Simulation summary

Rb2Ga2SiGe (P-6m2) (+3% biaxial strain in the (0001) plane, other dimensions held) was studied in HSE06, where its calculated smallest direct gap equals 0.409 eV, its energy relative to the unstrained cell equals 19.64 meV/atom and its mean in-plane stress, positive in tension equals 3.235 GPa.
Within HSE06, K2NiF4-type Ca₂SiO₄ (shear strain of +3% between the [001] and [100] directions) is found to have a calculated smallest direct gap of 6.949 eV, an energy relative to the unstrained cell of 3.314 meV/atom and a shear stress of 3.346 GPa.
tetragonal magnesium mercury zinc sulfide (Mg₂HgZn₂S₅) (I4̄m2, #119) (pressurized to 1.5 GPa) was studied in r²SCAN, where its calculated smallest direct gap equals 2.016 eV.
Within TASK, AgTlGeF6 (P312) is found to have a calculated smallest direct gap of 4.931 eV.
rhombohedral GaIn₃Se₂S₂ (R3m, #160) was studied in HSE06+D3(BJ), where its calculated smallest direct gap equals 1.496 eV.
In the lab, BeO (P63mc) shows a band gap of 10.6 eV. Within RS-DDH, BeO (P42/mnm) is found to have a calculated smallest direct gap of 10.61 eV.
Within LDA, TiGeO4 (I-4m2) is found to have a calculated smallest direct gap of 2.623 eV.
Within HSE06, RbIrS2 (R-3m) is found to have a calculated smallest direct gap of 2.472 eV.
In the lab, CuLaOTe (P4/nmm) shows a band gap of 2.4 eV (powder, optical measurement). tetragonal CuLaOTe (P4/nmm, #129) was studied in MS0, where its calculated smallest direct gap equals 1.274 eV.
Within HSE06, rhombohedral Al₅Ga₂P₄Sb₃ (R3m, #160) is found to have a calculated smallest direct gap of 0.566 eV and a hole mass (harmonic mean over directions) of 0.242 m_e.
Within GW (G₀W₀@PBE), tetragonal SrLiNaSiO₄ (I4̄, #82) ((001) biaxial strain, ε = -3%) is found to have a calculated smallest direct gap of 7.454 eV.
tetragonal Al₂BP₃ (I4̄m2, #119) (shear strain of +2.25% between the [001] and [110] directions) was studied in HSE06, where its calculated smallest direct gap equals 1.891 eV.
InAgCs₂Cl₆ double perovskite was studied in WC, where its calculated smallest direct gap equals 0.910 eV.
ZrSn2S6 (R-3) was studied in GW (G₀W₀@r2SCAN), where its calculated smallest direct gap equals 1.961 eV.
Within LDA, tetragonal lithium indium gallium selenide (Li₂InGaSe₄) (I4̄, #82) (using the Li₂InGaS₄ cell parameters) is found to have a calculated smallest direct gap of 2.066 eV.
Within HSE06, delafossite AlAgO₂ (R3̄m, #166) is found to have a calculated smallest direct gap of 4.191 eV.
When BaZr0.5Sn0.5O3 (alloy, Pm-3m) at ambient pressure is measured, the band gap is 4.2 eV (UV-vis diffuse reflectance at room temperature). cubic barium zirconium tin oxide (Ba₂ZrSnO₆) (Fm3̄m, #225) (pressurized to 2 GPa) was studied in HSE06, where its calculated smallest direct gap equals 6.141 eV.
trigonal Al₂Ga₄P₅Sb (P3m1, #156) (using the Ga₄Al₂As₅Sb cell parameters) was studied in r²SCAN (remark: doubtful: the gap is so narrow that the bands may be crossed or inverted), where its calculated smallest direct gap equals 0.036 eV.
monoclinic lead tin sulfide (Pb₃SnS₄) (C2/m, #12) was studied in HISS, where its calculated smallest direct gap equals 0.631 eV.
trigonal scandium indium gallium nitride (ScIn₂GaN₄) (P3m1, #156) was studied in PBEsol, where its calculated smallest direct gap equals 0.914 eV.
Within HISS, Na2CsNbO4 (I-42m) (-2% biaxial strain in the (001) plane) is found to have a calculated smallest direct gap of 6.272 eV, an energy relative to the unstrained cell of 4.145 meV/atom and a mean in-plane stress, positive in tension of -1.862 GPa.
Within LDA, NbOsAs (F-43m) is found to have a calculated smallest direct gap of 1.115 eV.
Na2MgSnSe4 (I-4) (at 1 GPa) was studied in LDA (remark: doubtful: it relaxed to a cell whose proportions differ from the given one's by over 8%), where its calculated smallest direct gap equals 1.520 eV.
Within evGW@r2SCAN, tetragonal magnesium carbide (MgC₂) (P4₂/mnm, #136) is found to have a calculated smallest direct gap of 5.550 eV.
Within TASK, orthorhombic InSbS₃ (Cmc2₁, #36) (uniaxially strained by +2.4% along [010], zero transverse strain) is found to have a calculated smallest direct gap of 1.794 eV.
Within HSE06, ScZrTaO6 (P42nm) (+1.2% biaxial strain in the (001) plane) is found to have a calculated smallest direct gap of 5.034 eV, an energy relative to the unstrained cell of 3.917 meV/atom and a mean in-plane stress, positive in tension of 4.244 GPa.
tetragonal B₂NP (I4̄2d, #122) was studied in B3PW91, where its calculated smallest direct gap equals 3.804 eV.
monoclinic Mg₃NCl₂I (Pm, #6) was studied in r2SCAN+rVV10, where its calculated smallest direct gap equals 2.811 eV.
trigonal Al₃GaAs₂Sb₂ (P3m1, #156) (shear strain of +3.38% between the [0001] and [112̄0] directions) was studied in HISS+SOC, where its calculated smallest direct gap equals 0.512 eV, its energy relative to the unstrained cell equals 3.063 meV/atom and its shear stress equals 1.129 GPa.
Within DD-RSH-CAM, monoclinic Rb₄TeSeS₄ (Cm, #8) (using the Cs₄TeSeS₄ cell parameters) is found to have a calculated smallest direct gap of 3.193 eV.
rhombohedral sodium hafnium tungsten oxide (Na₂HfWO₆) (R3̄, #148) was studied in HSE06, where its calculated smallest direct gap equals 3.915 eV.
Within HSE06, monoclinic In₄BAs₂PSb₂ (Cm, #8) ((001) biaxial strain, ε = -2.4%) is found to have a calculated smallest direct gap of 0.405 eV, an energy relative to the unstrained cell of 11.13 meV/atom and a mean in-plane stress, positive in tension of -2.851 GPa.